1. MnFeNi2 (Pmmm): MEAM (force field) bulk modulus K 173 GPa
2. Hf4TiTa5Si6 (P3): DFT-PBE DOS within ~0.4 eV of E_F 0.663 states/eV per atom
3. Ag4CuNiIn2 (Pmm2): vdW-DF-C09 cell volume per atom 16.5 Å³ per atom
4. ScGaB2N4 (P-42m), uniaxial strain ε = +0.8% along [110]: SCAN hole effective mass (harmonic mean over directions) 1.241 m₀, E(ε) − E(0) 0.495 meV/atom, tension-positive uniaxial stress 2.301 GPa
5. Ti3MoAl8 (Imm2), uniaxial strain ε = -1% along [100]: PET-OMat-S (machine-learned potential) cell volume per atom 15.7 Å³ per atom
6. TlAlSe2 (I4/mcm), biaxial ε_∥ = +2.25%, (100) plane: GW (G0W0 from PBE) calculated direct gap E_g,dir 1.238 eV
7. Tl3AsSe3 (thallium arsenic selenide) (R3m), at the lattice parameters of Tl3AsS3: DFT-r2SCAN calculated direct gap E_g,dir 0.617 eV; vs experimental value: unstrained Tl3AsSe3 (R3m): band gap 1.3 eV
8. ordered Ta0.25Nb0.75N (Pmm2), uniaxial strain ε = -3% along [010]: HSE06@PBE calculated direct gap E_g,dir 1.122 eV
9. Al3P2As (P3m1), biaxial ε_∥ = +0.8%, (0001) plane: SevenNet-0 (machine-learned potential) cell volume per atom 21.9 Å³ per atom
10. rock-salt SiC (Fm-3m): non-SCC DFTB (tight binding) total energy with respect to the P63mc structure (form 1) 896.7 meV/atom
11. LiZnVF6 (P42nm): PBE+U formation enthalpy -3.03 eV per atom
12. PbZrO3 (lead(II) zirconate) (Amm2), uniaxial strain ε = +0.75% along [010]: DFT-PBE calculated direct gap E_g,dir 2.885 eV
13. Ta2O5 (C2/m), -1% biaxial strain in the (100) plane: DFT-PBE hole effective mass (harmonic mean over directions) 1.283 m₀, E(ε) − E(0) 1.802 meV/atom, direction-averaged in-plane stress σ_ip (positive for tension) -1.367 GPa
14. LaFe3Si2 (P6/mmm): SevenNet-l3i5 (machine-learned potential) formation enthalpy -0.50 eV per atom
15. Pd3Cu3Sn2 (R-3m): optB88-vdW DOS within ~0.2 eV of E_F 0.348 states/eV per atom
16. ScCdInO4 (R3m), at 7.5 gigapascals: DFT-PBEsol hole effective mass (harmonic mean over directions) 1.977 m₀
17. MoSTe (R3m), biaxial ε_∥ = -2.4%, (0001) plane: optB88-vdW (remark: without LO-TO splitting) highest phonon wavenumber at q = 0 (without LO–TO splitting) 406 cm^-1
18. YW6P4Cl4 (P-1), -2.4% uniaxial strain along [010], other dimensions held: DFT-PBE avg. NN distance r_NN 2.470 Å, distance from tungsten to the closest atom in its first coordination shell 2.427 Å, distance from W to its farthest first-shell neighbor 3.019 Å
19. MnZnTi2O6 (R3), +2.25% shear strain between [1-100] and [11-20]: MACE-MPA-0 (machine-learned potential) E(ε) − E(0) 1.309 meV/atom, shear stress σ_s 1.686 GPa
20. ordered Hf0.75Zr0.25O2 (I-42m), uniaxial strain ε = -2% along [001]: DFT-PBEsol calculated bandgap 4.16 eV
21. Pb7S6Se (C2/m), -1% uniaxial strain along [001]: CHGNet 0.3.0 (machine-learned potential) E(ε) − E(0) 0.128 meV/atom, tension-positive uniaxial stress -0.174 GPa
22. Sc2Ge2S5 (P-3m1): DFT (LDA) formation enthalpy -1.30 eV per atom
23. SiO2 (C2): optB88-vdW cell volume per atom 17.0 Å³ per atom; vs experimental value: SiO2 (P3221): volume 12.56 Å³/atom (diffraction)
24. MgZn4CuO6 (P3m1), at the lattice parameters of MgZn4CdO6: DFT-r2SCAN net spin moment 0.08 μB/atom
25. TiSn3S5Se3 (P3m1), uniaxial strain ε = +1.2% along [1-100]: DFT (LDA) (remark: doubtful: the cells may differ in a second way, such as a distortion that only some of them made, so their differences needn't come from the stated change) calculated bandgap 0.19 eV
26. Mg3Zn4O7 (Cm), Cm order with 52% unlike pairs: LAK (remark: doubtful: it includes the strain energy of another functional's geometry) formation enthalpy -2.28 eV per atom
27. MgZnAsCl, ultrathin sheet, both in-plane lattice constants changed by +0.5%: DFT-PBE calculated bandgap 0.79 eV
28. In2GaAlN4 (Cm): PBE0 calculated bandgap 2.32 eV
29. SrPbZr2O6 (I-42m): HSE03 calculated bandgap 4.34 eV
30. In2Te5 (diindium pentatelluride) (I4/m): DFT-PBEsol hole effective mass (harmonic mean over directions) 0.290 m₀
31. ordered Cd0.5Zn0.5Te (R3m): PBE+rVV10L hole effective mass (harmonic mean over directions) 0.145 m₀
32. Si2CGe (R3m), uniaxial strain ε = -0.75% along [11-20]: DFT-PBE cell volume per atom 15.3 Å³ per atom